Calculated properties

DFT (PBE) predicts that CuCo [P6₃/mmc] has a density of states within about 0.2 eV of the Fermi energy of 1.004 states/eV per atom, an average electron speed at the Fermi level of 3.180 10⁵ m/s, a spin polarization P close to the Fermi level of -66.54 %, a maximum local spin moment of 1.586 μ_B, a Drude plasma energy ħω_p averaged over directions of 6.413 eV and an in-plane Drude plasma frequency of 6.741 eV.

GW (G0W0@PBE) gives HfSiC₂ [P6₃mc] a calculated E_gap of 1.44 eV.

DFT (PBEsol) predicts that Ni₄SiPd₃ [Pm] (↑↓↑↓ spin stacking of (010) planes) (remark: doubtful) has a total magnetic moment per atom of 0.00 μB/atom.

PET-OMat-S (machine-learned potential) gives SnPbSTe [P4/mmm] (at 3 GPa) a cell volume per atom of 28.8 Å3/atom.

GFN1-xTB (tight binding) gives ordered Hf₀.₂₅Ti₀.₇₅O₂ [Cm] ((001) in-plane biaxial strain of -0.75%) a calculated E_gap of 1.91 eV.

PET-OMat-S (machine-learned potential) predicts that ordered ZrSe₀.₇₅S₀.₂₅ [Pm3̄m] has a lowest optical-branch frequency at the BZ center (negative for an imaginary mode) of -168.5 cm^-1.

PET-OMAD-S (machine-learned potential) predicts that Nb₂HfC₃ [C2/m] has an energy relative to the C2/m ordering with 44% unlike pairs of 1.741 meV per atom.

DFT-LDA predicts that Pt4SSe3Te4 [P3m1] (+2% uniaxial strain along [0001], other dimensions held) has a density of states within about 0.4 eV of the Fermi energy of 0.356 states/eV per atom.

PET-OMAD-S (machine-learned potential) gives TaZr₂TiSi₄ [Pmm2] (+2.4% [010] uniaxial strain, lateral dimensions fixed) an elastic strain energy of 7.103 meV per atom and an applied uniaxial stress (σ > 0 for tension) of 5.799 GPa.

DFT (PBEsol) gives ScAl3O6 [R3] (+3.6% uniaxial strain along [0001]) (remark: without LO-TO splitting) a highest optical phonon frequency at Γ of 687 cm^-1.

In experiments on Sn (I41/amd), the volume is 27.06 Å³/atom (298 K, diffraction). revPBE gives tin [P6₃/mmc] a cell volume per atom of 37.4 Å3/atom.

PET-OMat-S (machine-learned potential) predicts that Al₅YN₆ [P3m1] has an E_f of -1.35 eV atom⁻¹.

PET-MAD-S 1.6 (machine-learned potential) gives Ti₂ZrN₃ [I4/mmm] ((001) in-plane biaxial strain of -1%) a cell volume per atom of 10.4 Å3/atom.

DFT (PBE) gives Hg2SeTe [P3m1] (remark: without LO-TO splitting) a highest optical phonon frequency at Γ of 149 cm^-1.

LAK predicts that AlGaNAs [P3m1] has a density of states within about 0.2 eV of the Fermi energy of 0.073 states/eV per atom.

DFT (PBE) predicts that CoAuGe2 [Pmn21] has a calculated E_gap of 0.00 eV.

PBE+D3(BJ) predicts that Bi₂Sb₂STe₅ [Pm] (+4.5% [100] uniaxial strain, lateral dimensions fixed) has an average distance from each atom to its closest neighbor of 2.961 angstrom, a shortest center-to-vertex distance in the Bi coordination polyhedron of 2.764 angstrom and a longest Bi bond length in the first coordination shell of 3.320 angstrom.

In the lab, unstrained Mn2V2O7 (C2/m) shows a volume of 12.85 Å³/atom (diffraction). DFT (PBE) gives β-manganese pyrovanadate [C2/m] (-1.2% [010] uniaxial strain) a cell volume per atom of 12.6 Å3/atom.

DFT-LDA gives ordered SnS₁.₂₅Se₀.₇₅ [P3m1] ((0001) in-plane biaxial strain of +3%) a directional harmonic mean hole mass ⟨1/mh*⟩⁻¹ of 0.660 m_0, an elastic strain energy of 17.13 meV per atom and a ⟨σ∥⟩ (tension positive) of 3.834 GPa.

r2SCAN meta-GGA gives Pb₃Th [Pm3̄m] a bulk modulus K of 64 GPa.

Experimentally, PtS2 (P-3m1) has a volume of 18.26 Å³/atom (diffraction). GFN1-xTB (tight binding) predicts that platinum disulfide [P3̄m1] has a cell volume per atom of 16.1 Å3/atom.

DFT (PBE) predicts that Ti₂ZrPb₃O₉ [P4mm] has a bulk modulus K of 59 GPa.

PET-OMAD-S+D3(BJ) (machine-learned potential) predicts that Ir2ZnB2 [I4/mmm] (-2.4% biaxial strain in the (001) plane) (remark: without LO-TO splitting) has a highest optical phonon frequency at Γ of 735 cm^-1.

DFT (PBE) predicts that RuMnGe₂Si₂ [Cmce] has an E_f of -0.18 eV atom⁻¹.

rev-vdW-DF2 gives SnGeSTe [R3m] (strained +2.25% in shear between [11̄00] and [0001]) (remark: doubtful: the gap is so narrow that the bands may be inverted) an electron effective mass m* of 0.18 m_0.

As measured, TiO2 (rutile, P42/mnm) has a shear modulus of 111 GPa and a Young's modulus of 293 GPa (isotropic average). DFT (PBE) gives fluorite TiO2 [Fm-3m] a Voigt–Reuss–Hill shear modulus of 83.53 GPa, a VRH Young's modulus of 225.6 GPa, a C11 of 595.1 GPa, a C12 of 78.83 GPa and a C44 of 29.71 GPa.

MACE-MPA-0 (machine-learned potential) predicts that Pd₃Li₂SC₈ [R3̄m] (remark: doubtful: it relaxed to a cell whose proportions differ from the given one's by over 8%) has an E_f of 1.30 eV atom⁻¹.

In experiments on In0.5Ga0.5P (alloy, F-43m), the band gap is 1.9 eV (298 K, direct, random alloy (disordered Ga/In)). HSE06@PBE gives ordered In₀.₅Ga₀.₅P [P3m1] (P3m1 configuration, 50% heteroatomic pairs) a calculated E_gap of 1.56 eV.

DFT (PBEsol) gives hcp hafnium [P6₃/mmc] a lowest optical-branch frequency at the BZ center (negative for an imaginary mode) of 78.96 cm^-1.

r2SCAN meta-GGA predicts that NiRuGe₂ [Pmc2₁] ((001) in-plane biaxial strain of +2.4%) has an a-axis length of 3.237 angstrom, a unit-cell parameter b of 6.342 angstrom, a c-axis lattice parameter of 5.623 angstrom, a density of 8.777 g/cm3, an average distance from each atom to its closest neighbor of 2.403 angstrom and a shortest center-to-vertex distance in the Ni coordination polyhedron of 2.381 angstrom.

AM05 gives In₄FeMnO₈ [F4̄3m] ((001) in-plane biaxial strain of +2%) (remark: not the ground state; doubtful) a density of states within about 0.4 eV of the Fermi energy of 0.244 states/eV per atom and a spin polarization P close to the Fermi level of -90.06 %.

MACE-MPA-0 (machine-learned potential) gives ZnLiC₁₂ [P6/mmm] (remark: doubtful: it relaxed to a cell whose proportions differ from the given one's by over 8%) a cell volume per atom of 12.0 Å3/atom.